DFT results

At the r2SCAN level, tetragonal perovskite RbTaO3 in P4mm shows an energy of formation of -2.8 eV/atom.
According to r2SCAN, LuPt2O4 in I41/a, tetragonal has a density of 12.76 g/cm³, an energy above competing phases of 29 meV/atom, a cohesive energy of 5.66 eV/atom and a states at Fermi level of 0.23 per eV per atom.
According to r2SCAN, Ti2Bi in I4/mmm, tetragonal (no spin) has a volume of 20 Å³/atom.
According to r²SCANh, Pb2MgTeO6 in Fm-3m, cubic has a calculated band gap of 4.3 eV.
At the HSE06 level, CsAsF4 in C2 shows a calculated least direct gap of 6.27 eV.
According to r2SCAN, ZrCoRuAl in P42/mmc, tetragonal has a volume of 15 Å³/atom.
According to r²SCANh, Li2GeTeO6 in R3 has an energy of formation of -1.7 eV/atom.
At the r2SCAN level, RbCuSe2 in P4/mbm, tetragonal shows an energy of formation of -0.7 eV/atom.
According to r2SCAN, BaAu8As in Immm, orthorhombic has a density of 13.98 g/cm³, an energy above competing phases of 69 meV/atom, a cohesive energy of 3.49 eV/atom and a states at Fermi level of 0.15 per eV per atom.
In the lab, Mn5SiC (Cmc21) shows a density of 6.67 g/cm³ (X-ray density, X-ray diffraction). At the r2SCAN level, Mn5SiC in Cmcm, orthorhombic shows a density of 6.69 g/cm³, an energy above competing phases of 11 meV/atom, a cohesive energy of 4.24 eV/atom and a states at Fermi level of 0.56 per eV per atom.
According to r2SCAN, Na2NiCoO4 in P2/c, monoclinic has a density of 4.97 g/cm³, an energy above competing phases of 7 meV/atom and a cohesive energy of 4.35 eV/atom.
According to HSEsol, KCdP in P4/nmm, tetragonal has a calculated band gap of 1.2 eV.
Measurements on KCd4As3 (R-3m) find a volume of 25.91 Å³/atom (200 K, diffraction). At the the learned potential PET-MAD, at its own relaxed structure and not DFT's level, KCd4As3 in I4mm, tetragonal shows a volume in a learned potential, at its own relaxed structure of 29.02 Å³ per atom, a formation energy in a learned potential, at its own relaxed structures of -0.306 eV per atom and an energy above rivals in a learned potential, at its own relaxed structures of 47 meV per atom.
At the r2SCAN level, Cd2Ir2O7 pyrochlore shows a density of 9.24 g/cm³, an energy above competing phases of -68 meV/atom, a cohesive energy of 4.34 eV/atom and a states at Fermi level of 0.45 per eV per atom.
At the r²SCAN+rVV10 level, Li3Mn(CN2)N in P4/nmm shows a largest atomic moment of 1.86 μB and a magnetisation of 0.29 T.
Measurements on HgS (P3121) find a density of 8.1 g/cm³ (alpha, 298 K). Measurements on HgS (phase not stated) find a cohesive energy of 95 kcal/mol. According to r²SCAN+rVV10, cinnabar (HgS) in P3121 has a density of 8.11 g/cm³ and a cohesive energy of 2.15 eV/atom.